| compound | symmetry | system | theory | remark | result | observed |
|---|---|---|---|---|---|---|
| TiNiGa(10-10) surface | P-62m | 5.8 Å thick layer | r2SCAN | - | electron work function 4.26 eV | - |
| Mg₂PbSiP₄ | I-4 | - | HSE06 | - | ρ 3.624 g/cc; avg. NN distance r_NN 2.367 Å; lattice parameter a 5.812 Å; cell parameter along the c axis 11.06 Å; mean bond length at the Si site for 4-fold coordination 2.250 Å; mean bond length at the Pb site for 4-fold coordination 2.594 Å | - |
| Ti₆WCo₅ | Immm | - | EAM (force field) | - | bulk modulus K 135 GPa | - |
| Hf₂ZrPd₄Si₄ | C2/m | - | PBEsol | - | theoretical energy separation between the highest filled and lowest empty states 0.000 eV | - |
| Y₂Zr₂O₇(0 1 0) surface | C2/m | 9.4 Å thick layer | HSE06 | - | γ_surf 1.25 J m-2 | - |
| MgLa₂CoC | P4/mmm | neutral cobalt monovacancy (V_Co), supercell size: 30 atoms | PBEsol | - | near-Fermi-level density of states (DOS, window half-width ≈ 0.4 eV) 0.748 states/eV per atom | - |
| ordered SrNi₂Mg₂.₅Zn₀.₅ | Cmmm | - | PBEsol | - | polycrystalline shear wave velocity 2.664 km/s; Debye temperature Θ_D from the average sound velocity 328.6 K | - |
| Mg₅AgSn₄(1 1 0) surface | P4/mmm | 4.7 Å thick layer | PET-OMAD-S (machine-learned potential) | - | γ_surf 0.59 J m-2 | - |
| GeS₂(0 1 0) surface | Fdd2 | 9.4 Å thick layer | PBEsol | - | γ_surf 0.26 J m-2 | - |
| Mo₁₂Co₃Ir | Fm-3 | - | PBEsol | - | near-Fermi-level density of states (DOS, window half-width ≈ 0.4 eV) 1.069 states/eV per atom; electron spin polarization in an energy window around E_F -15.40 %; highest spin magnetic moment among all atomic sites 1.131 μ_B; energy relative to the composition-weighted average of Mo₃Ir and Mo₃Co in their Pm-3n forms -1.223 meV/atom | - |
| NbNO | I4₁md | - | HSE06 | - | theoretical band gap 2.10 eV | NbNO (P21/c): band gap 2.1 eV (film) |
| Ni₅Cu(1 0 1) surface | P4/mmm | 7.2 Å thick layer | LDA | doubtful: it includes the strain energy of another functional's geometry | γ_surf 3.19 J m-2 | - |
| ZnAl | P4/nmm | - | r2SCAN | - | lattice parameter a 2.804 Å; cell parameter along the c axis 7.720 Å; ρ 5.055 g/cc; avg. NN distance r_NN 2.731 Å; closest atom–atom distance 2.701 Å | - |
| ZrRhAs | P-62m | - | PET-OMat-S (machine-learned potential) | without LO-TO splitting | maximum zone-center phonon frequency (no LO-TO splitting) 250 1/cm | - |
| MgV₂O₄ | I4₁/amd | gold incorporated on the vanadium sublattice (Au_V), 1/8 substitution | r2SCAN | - | near-Fermi-level density of states (DOS, window half-width ≈ 0.4 eV) 0.381 states/eV per atom; electron spin polarization in an energy window around E_F -4.70 %; M_tot per cell 0.941 μ_B; highest spin magnetic moment among all atomic sites 1.593 μ_B | - |
| alpha-quartz SiO2 | P3221 | (0001) surface, 9.1 Å film | r2SCAN+rVV10 | - | electron affinity χ 4.34 eV | SiO2 (amorphous): electron affinity 0.9 eV (300 K, approximate) |